Computed values

LDA (VWN) predicts that Al₂SeSCl₂ [No. 6] (+2.4% uniaxial strain along [010]) has a theoretical band gap of 3.19 eV.

r2SCAN gives PtFr₂F₆ [No. 225] (remark: doubtful) a hole effective mass m_h* harmonically averaged over directions of 5.790 m₀.

PBEsol predicts that AgPt₆Fe [No. 139] has a theoretical band gap of 0.00 eV.

Stillinger-Weber (force field) gives ordered ZnS₀.₅Se₀.₂₅Te₀.₂₅ [No. 156] an atomic volume of 23.0 Å3/atom.

PBEsol gives Ni₆FeHf [No. 123] (-1% uniaxial strain along [001]) a ⟨ε_⊥⟩ of 0.383 %.

r2SCAN gives In6P4AsSb [P3m1] (-1% biaxial strain in the (0001) plane) an atomic volume of 27.3 Å3/atom.

PBEsol+DMFT gives Ni₂AgIO₆ [No. 146] (-2% biaxial strain in the (0001) plane) (remark: not the ground state) a largest persistent d-electron local moment in the paramagnet of 1.905 Bohr magnetons and a highest instantaneous on-site magnetic moment of the d electrons of 1.935 Bohr magnetons.

GFN1-xTB (tight binding) gives NbS [No. 109] (remark: doubtful: it relaxed to a cell whose proportions differ from the given one's by over 8%) a C44 of 28.60 GPa.

HSE06 predicts that B2 AlPd [No. 221] (-1% uniaxial strain along [111]) has an atomic volume of 14.2 Å3/atom.

HISS+SOC predicts that Ir₇Cu [No. 225] (-3% biaxial strain in the (001) plane) (remark: doubtful: the average over energy may be far from the value at the Fermi level itself, and can even change the other way) has an electronic DOS in a window of about ±0.2 eV centered on the Fermi energy of 0.631 states/eV per atom.

r2SCAN predicts that TaW6Ti [P4/mmm] has a theoretical band gap of 0.00 eV.

LDA predicts that Zn2PtO4 [Imma] (Imma order with 46% unlike pairs) (remark: doubtful: the gap is so narrow that the bands may be crossed or inverted) has a theoretical band gap of 0.09 eV.

LDA gives TlNaCsPO₄ [No. 82] a m_e* of 1.97 m₀.

r2SCAN+D3(BJ) predicts that C₂H₅N₇O₄ [No. 14] has a maximum distance from N to its first-shell neighbors of 1.398 angstrom.

PBEsol predicts that LaRuMnSi2 [F222] has an atomic volume of 17.0 Å3/atom.

PBEsol predicts that Fe3Sn [P63/mmc] (+0.5% biaxial strain in the (10-10) plane) has an atomic volume of 13.3 Å3/atom. Measurements on unstrained Fe3Sn (P63/mmc) find a volume of 13.98 Å³/atom (diffraction).